Calculated properties

- Cr2GeO5 [No. 15]: r2SCAN largest atomic moment 2.28 μB, magnetisation 0.00 T, lead of parallel spins over the best other order -64 meV per magnetic atom
- AlPO4 (aluminum orthophosphate) [No. 63]: r2SCAN bulk modulus 89 GPa [lab value: bulk modulus 118 GPa]
- TiTa3N6 [No. 5]: PET-MAD, harmonic, on a structure that the potential relaxed and DFT didn't lowest optical phonon at Γ (negative if imaginary) by a learned potential 84 cm⁻¹, highest phonon at Γ without the LO shift by a learned potential 732 cm⁻¹, lowest phonon among the waves that double the cell (negative if imaginary) by a learned potential 50 cm⁻¹, most imaginary phonon (negative, or 0 if there is none) by a learned potential 0 cm⁻¹, top of the phonon spectrum by a learned potential 736 cm⁻¹, mean phonon frequency by a learned potential 352 cm⁻¹
- TiAlSi2C3N [No. 156]: HSE06 calculated band gap 0.8 eV
- Mn6WO12 [No. 148]: r2SCAN formation energy -2.1 eV per atom
- Ba2LaBiNi2Ru2O12 [No. 148]: HSE06 calculated band gap 2.2 eV
- AsSe2 [No. 5]: HSE06 calculated band gap 1.8 eV
- Pb2HfReO6 [No. 12]: r2SCAN volume 13 Å³ per atom